At the r2SCAN level, Sb2Ni4O9 (space group P21) shows a largest local magnetic moment (spin contribution) of 1.780 μB.
At the PBE+U level, monoclinic CoTlCs2F6 (space group C2/m) shows a largest local magnetic moment (spin contribution) of 3.250 μB.
At the PBE+U level, Eu2IrRhGe2 (space group Pmc21) shows a largest local magnetic moment (spin contribution) of 6.720 μB.
According to LDA+U, monoclinic FeBi2TiO6 (space group C2/m) (remark: doubtful) has a largest local magnetic moment (spin contribution) of 4.011 μB.
According to PBE, trigonal AlMn8Ta3 (space group P3m1) has a largest local magnetic moment (spin contribution) of 1.030 μB.
At the PBE+U level, rhodochrosite (MnCO3) (space group R-3c) (spins alternating (10-10) planes) shows a largest local magnetic moment (spin contribution) of 4.649 μB. Experimentally, MnCO3 (calcite, R-3c) has an ordered moment of 5 μB (for Mn).
According to PBE, cubic Fe3Ta3C (space group Fd-3m) has a largest local magnetic moment (spin contribution) of 2.030 μB.
According to r2SCAN, Na2Cr6O13 (space group C2/m) has a largest local magnetic moment (spin contribution) of 2.430 μB.
At the PBE level, Be15Nb6Ni8 (space group Fm-3m) shows a largest local magnetic moment (spin contribution) of 0.000 μB.
According to r2SCAN, tetragonal chromium niobate (space group I-4m2) ((001) biaxial strain, ε∥ = +3%, ε⊥ = 0) has a largest local magnetic moment (spin contribution) of 2.883 μB, an E_strained − E_unstrained of 31.48 meV per atom and an average in-plane normal stress (+ tensile, − compressive) of 13.39 GPa.
At the PBE level, rhombohedral BiFeO3 (space group R3c) shows a largest local magnetic moment (spin contribution) of 3.643 μB. In the lab, it shows an ordered moment of 3.8 μB (for Fe, approximate).
At the PBE+U level, triclinic Fe7Mn2Sr4O17 (space group P1) shows a largest local magnetic moment (spin contribution) of 4.460 μB.
At the PBEsol level, monoclinic cuprous chromite (space group C2/m) (with the lattice vectors of PdCrO2) shows a largest local magnetic moment (spin contribution) of 2.697 μB. Experiment gives CuCrO2 (R-3m) an ordered moment of 2.8 μB (for Cr, give or take 0.2, the largest moment of an elliptical helix, at 5 K, by neutron diffraction, on a single crystal).
At the HSEsol level, monoclinic MnCdTe2 (space group Cm) (+2.25% shear deformation between [100] and [010]) shows a largest local magnetic moment (spin contribution) of 4.422 μB.
At the PBE level, orthorhombic Au4Fe6K (space group Fddd) shows a largest local magnetic moment (spin contribution) of 2.840 μB.
According to PW91, trigonal GdLaO2Te (space group P3m1) has a largest local magnetic moment (spin contribution) of 7.018 μB.
At the PBE+U level, orthorhombic Au2CoO4 (space group Pnma) shows a largest local magnetic moment (spin contribution) of 2.670 μB.
According to PBEsol, cubic spinel Rh2CuO4 (under an applied pressure of 3 GPa) has a largest local magnetic moment (spin contribution) of 0.223 μB. Experiment gives Rh2CuO4 (tetragonally distorted spinel, I41/amd) at ambient pressure an ordered moment of 0.56 μB (powder, for Cu, 4 K, neutron scattering).
According to PBEsol, tetragonal MnTiMg2O6 (space group P4/mmm) (remark: not the ground state) has a largest local magnetic moment (spin contribution) of 2.568 μB.
According to PBEsol, corundum V2O3 (space group R-3c) (-1% biaxial strain in the (10-10) plane) has a largest local magnetic moment (spin contribution) of 1.010 μB, an E_strained − E_unstrained of 2.582 meV per atom and an average in-plane normal stress (+ tensile, − compressive) of -3.992 GPa. In experiments on unstrained V2O3 (R-3c), the ordered moment is 1.2 μB (for V).
According to PBE, CdMnSe2 (space group C2/m) (-1% biaxial strain in the (010) plane) has a largest local magnetic moment (spin contribution) of 4.566 μB.
According to vdW-DF-cx, tetragonal BiMnNa (space group P4/nmm) (biaxially strained by +0.75% in the (110) plane) has a largest local magnetic moment (spin contribution) of 4.172 μB. In experiments on unstrained BiMnNa (P4/nmm), the ordered moment is 4.5 μB (for Mn, give or take 0.1, at 16 K, by neutron diffraction).
At the SCAN level, cubic potassium hexachloromolybdate(III) (space group Fm-3m) shows a largest local magnetic moment (spin contribution) of 2.457 μB.
At the PBE level, tetragonal Pb4Mn4La3 (space group I-42m) shows a largest local magnetic moment (spin contribution) of 2.680 μB.
At the PBE level, monoclinic V2MnCrO8 (space group C2/m) ((001) biaxial strain, ε∥ = +1%, ε⊥ = 0) shows a largest local magnetic moment (spin contribution) of 3.655 μB, an E_strained − E_unstrained of 1.841 meV per atom and an average in-plane normal stress (+ tensile, − compressive) of 2.430 GPa.
At the PBE level, rhombohedral CoAg2O2 (space group R-3m) shows a largest local magnetic moment (spin contribution) of 0.159 μB.
At the PBE+U level, trigonal NiV4Ca5O15 (space group P-3m1) shows a largest local magnetic moment (spin contribution) of 1.700 μB.
At the PBEsol level, a sheet of ScFeCl6 (+1% biaxial strain in its plane) shows a largest local magnetic moment (spin contribution) of 3.846 μB, an E_strained − E_unstrained of 0.378 meV per atom and an average in-plane stress σ2D (+ tensile, − compressive) of 0.277 N/m.
According to r2SCAN, monoclinic Al2MnScO6 (space group Pc) has a largest local magnetic moment (spin contribution) of 3.760 μB.
According to r2SCAN, hexagonal FeRbCl3 (space group P6_3/mmc) ((0001) biaxial strain, ε∥ = +2%, ε⊥ = 0) has a largest local magnetic moment (spin contribution) of 3.549 μB, an E_strained − E_unstrained of 2.687 meV per atom and an average in-plane normal stress (+ tensile, − compressive) of 0.799 GPa. When unstrained FeRbCl3 (P63/mmc) is measured, the ordered moment is 2 μB (for Fe, 1.6 K, neutron powder diffraction).
According to r2SCAN+rVV10, monoclinic manganese dichloride (space group C2/m) has a largest local magnetic moment (spin contribution) of 4.510 μB.
According to HSE06, NiMnV2O7 (space group C2) has a largest local magnetic moment (spin contribution) of 4.415 μB.